DFT results

When Rb3Ag3Sb2 (R-3m) is calculated with r²SCAN, the volume is 34.0 Å^3/atom.

We ran MS0 on YZrF6 (Fm-3m) and found that its volume is 19.6 Å^3/atom.

When In4BAs2PSb2 (Cm) is calculated with GGA-PBEsol, the volume is 26.4 Å^3/atom.

When V2Cu5Pd (C222) is calculated with MACE-MPA-0 (machine-learned potential) (remark: not the ground state), the volume is 13.1 Å^3/atom.

We ran HSE on TiNb2WN4 (P3m1) and found that its volume is 10.2 Å^3/atom.

We ran MACE-MPA-0 (machine-learned potential) on NiSbO2 (C2221) (+2% axial strain in the [100] direction) (remark: doubtful: it relaxed to a cell whose proportions differ from the given one's by over 8%) and found that its volume is 16.2 Å^3/atom.

We ran WC on MoP (P-6m2) (+0.5% biaxial strain in the (0001) plane) and found that its volume is 14.4 Å^3/atom. In the lab, unstrained MoP (P-6m2) shows a volume of 14.35 Å³/atom (diffraction).

We ran DFT-LDA on NbO (Pm-3m) (-0.5% axial strain in the [111] direction) and found that its volume is 12.0 Å^3/atom. Experimentally, unstrained NbO (Pm-3m) has a volume of 12.44 Å³/atom (diffraction).